GGA-PBEsol run on RhSn2 (space group I4/mcm) finished: V/N = 19.4 Å³ per atom; vs expt.: volume 19.37 Å³/atom (diffraction)
PBE0 run on rhombohedral Sr3VPO8 (space group R3m, rhombohedral) finished: V/N = 13.5 Å³ per atom
r2SCAN-L run on tetragonal Y3PdAg2 (space group P4/mmm, tetragonal) finished: V/N = 23.1 Å³ per atom
r²SCAN run on tetragonal CaZnCuGe2 (space group I-4m2, tetragonal) finished: V/N = 18.0 Å³ per atom
r²SCAN run on Ca4MgTe5 (space group Immm) finished: V/N = 31.3 Å³ per atom
MS2 run on tetragonal BaAuMg2Si (space group I4mm, tetragonal) finished: V/N = 24.3 Å³ per atom
rSCAN run on monoclinic BeCdHgTe3 (space group Cm, monoclinic) finished: V/N = 30.6 Å³ per atom
PET-OMAD-S+D3(BJ) (machine-learned potential) run on tetragonal CsRbCaH4 (space group I4mm, tetragonal) finished: V/N = 20.2 Å³ per atom
GGA-PBEsol run on hexagonal W3Ru5 (space group P-6m2, hexagonal) finished: V/N = 14.2 Å³ per atom
HSE run on hexagonal BaMgPH (space group P63mc, hexagonal) finished: V/N = 23.0 Å³ per atom
r²SCAN run on tetragonal bismuth oxyselenide (space group I4/mmm, tetragonal), +3% biaxial strain in the (100) plane finished: V/N = 19.3 Å³ per atom; vs expt.: unstrained Bi2O2Se (I4/mmm): volume 18.49 Å³/atom (diffraction)
r²SCAN run on monoclinic Zn3PdAg (space group C2/c, monoclinic), at 2.5 GPa finished: V/N = 14.4 Å³ per atom